Computed values

When β-trisilicon tetranitride (space group P6$_3$/m) (started as P63) is calculated with GGA-PBEsol, the formation energy is -1.3 eV/atom. Experimentally, it has a formation enthalpy of -828 kJ/mol (powder, 298.15 K, fluorine combustion calorimetry).

We ran GGA-PBEsol on In2AlSb2As (space group I-4m2) and found that its formation energy is -0.1 eV/atom.

We ran PET-OMAD-S (machine-learned potential) on cooperite (platinous sulfide) and found that its formation energy is -0.5 eV/atom. Experimentally, PtS (P42/mmc) has a formation enthalpy of -81.6 kJ/mol (cooperite).

We ran PET-OMAD-S (machine-learned potential) on cubic NbCu$_2$Al (space group Fm$\bar{3}$m) and found that its formation energy is -0.1 eV/atom.

When L21 ScPd$_2$In is calculated with SCAN (remark: doubtful: it includes the strain energy of another functional's geometry), the formation energy is -0.9 eV/atom.

When HfZr2N3 (space group P-3m1) is calculated with GGA-PBEsol, the formation energy is -1.9 eV/atom.

When tetragonal ruthenium diselenide (space group P4$_2$/mnm) is calculated with r2SCAN+D3(BJ), the formation energy is -0.2 eV/atom. When RuSe2 (Pa-3) is measured, the formation enthalpy is -0.6056 eV/atom (298.15 K, weighted average of second- and third-law evaluations, selenium vapour pressure).

When LuAsO4 (space group I41/amd) is calculated with r2SCAN+rVV10 (remark: doubtful: it includes the strain energy of another functional's geometry), the formation energy is -2.7 eV/atom.

When BeHgS2 (space group P3m1) is calculated with LDA, the formation energy is -0.6 eV/atom.

We ran GGA-PBEsol on cubic Ba$_2$MgWS$_6$ (space group Fm$\bar{3}$m) and found that its formation energy is -1.3 eV/atom.

When trigonal Pb$_2$MgS$_2$Se (space group P$\bar{3}$m1) is calculated with rev-vdW-DF2, the formation energy is -0.9 eV/atom.

We ran r²SCAN on orthorhombic Mo$_2$CSi (space group Pmm2) and found that its formation energy is 0.0 eV/atom.